Calculated properties

According to PET-OMat-S (machine-learned potential), FeCoPtNi$_5$ (P4/mmm, No. 123) (remark: without LO-TO splitting) has a highest Γ-point phonon frequency of 263 cm-1. At the DFT-PBEsol level, Ge$_2$SeTe (R$\bar{3}$m, No. 166) (remark: without LO-TO splitting) shows a highest Γ-point phonon frequency of 171 cm-1. According to PET-MAD-S 1.6 (machine-learned potential), CdZnSeTe (R3m, No. 160) (+1.5% uniaxial strain along [1-100], other dimensions held) (remark: without LO-TO splitting) has a highest Γ-point phonon frequency of 200 cm-1. At the DFT-PBE level, TaNbP$_2$ (Pmm2, No. 25) (remark: without LO-TO splitting) shows a highest Γ-point phonon frequency of 386 cm-1. At the DFT-PBE level, wurtzite indium mononitride (remark: without LO-TO splitting) shows a highest Γ-point phonon frequency of 539 cm-1. Experiment gives InN (F-43m) a highest zone-centre phonon of 457 cm⁻¹ (film, Raman scattering). At the PET-OMat-S (machine-learned potential) level, GeSi$_3$ (R3m, No. 160) (-1% biaxial strain in the (0001) plane) (remark: without LO-TO splitting) shows a highest Γ-point phonon frequency of 495 cm-1. As measured, Si0.75Ge0.25 (diamond-type random alloy, Fd-3m) has a highest zone-centre phonon of 502 cm⁻¹ (film, 300 K, Raman scattering). At the DFT-PBEsol level, Sc$_2$GaN$_3$ (I4/mmm, No. 139) (-3.6% uniaxial strain along [001]) (remark: without LO-TO splitting) shows a highest Γ-point phonon frequency of 729 cm-1. According to SevenNet-0 (machine-learned potential), Sr$_2$ZrPbO$_6$ (P4mm, No. 99) (remark: without LO-TO splitting) has a highest Γ-point phonon frequency of 702 cm-1. According to MACE-MPA-0 (machine-learned potential), Ga$_5$InP$_2$As$_4$ (R3, No. 146) (remark: without LO-TO splitting) has a highest Γ-point phonon frequency of 318 cm-1. According to PET-MAD-S 1.6 (machine-learned potential), KAgSnF$_6$ (F$\bar{4}$3m, No. 216) (remark: without LO-TO splitting) has a highest Γ-point phonon frequency of 564 cm-1. According to DFT-PBE, Mg2ZrTiO6 (Amm2) (remark: without LO-TO splitting) has a highest Γ-point phonon frequency of 865 cm-1. At the DFT-r2SCAN level, LaB6 (Pm-3m) (remark: without LO-TO splitting) shows a highest Γ-point phonon frequency of 1266 cm-1. Experimentally, it has a highest zone-centre phonon of 1258 cm⁻¹ (A1g, highest Raman-active mode, Raman scattering). At the PET-MAD-S 1.6 (machine-learned potential) level, Zr$_3$NbN$_4$ (Cmmm, No. 65) (remark: without LO-TO splitting) shows a highest Γ-point phonon frequency of 504 cm-1. According to PET-OMat-S (machine-learned potential), Mg$_8$S$_4$Te$_3$Se (P3m1, No. 156) (remark: without LO-TO splitting) has a highest Γ-point phonon frequency of 331 cm-1. At the DFT (LDA) level, sinoite (disilicon dinitride oxide) (remark: without LO-TO splitting) shows a highest Γ-point phonon frequency of 1077 cm-1. According to CHGNet 0.3.0 (machine-learned potential), A-type yttrium(III) oxide (P$\bar{3}$m1, No. 164) (remark: without LO-TO splitting) has a highest Γ-point phonon frequency of 482 cm-1. In experiments on Y2O3 (Ia-3), the highest zone-centre phonon is 592 cm⁻¹ (powder, Raman). At the DFT-PBEsol level, CsKCl$_2$ (R$\bar{3}$m, No. 166) (-0.5% biaxial strain in the (0001) plane) (remark: without LO-TO splitting) shows a highest Γ-point phonon frequency of 144 cm-1. According to rigid-ion Morse (force field), SnSiO$_4$ (Cmmm, No. 65) (remark: without LO-TO splitting) has a highest Γ-point phonon frequency of 939 cm-1. At the DFT (LDA) level, D022 titanium trialuminide (remark: without LO-TO splitting) shows a highest Γ-point phonon frequency of 358 cm-1. According to DFT-PBEsol, chalcopyrite zinc silicon diarsenide (-3% biaxial strain in the (100) plane, other dimensions held) (remark: without LO-TO splitting) has a highest Γ-point phonon frequency of 422 cm-1. At the DFT-PBEsol level, ZrMoN$_2$ (P$\bar{6}$m2, No. 187) (remark: without LO-TO splitting) shows a highest Γ-point phonon frequency of 577 cm-1. At the rigid-ion Morse (force field) level, 2H-copper(I) aluminate (P6$_3$/mmc, No. 194) (remark: without LO-TO splitting) shows a highest Γ-point phonon frequency of 979 cm-1. Experiment gives CuAlO2 (rhombohedral delafossite, R-3m) a highest zone-centre phonon of 767.2 cm⁻¹ (Raman spectroscopy). At the PET-MAD-S 1.6 (machine-learned potential) level, CsPbBr2Cl (P4/mmm) (-2% biaxial strain in the (110) plane) (remark: without LO-TO splitting) shows a highest Γ-point phonon frequency of 162 cm-1. According to DFT-PBEsol, SnSi$_3$O$_8$ (Immm, No. 71) (remark: without LO-TO splitting) has a highest Γ-point phonon frequency of 911 cm-1.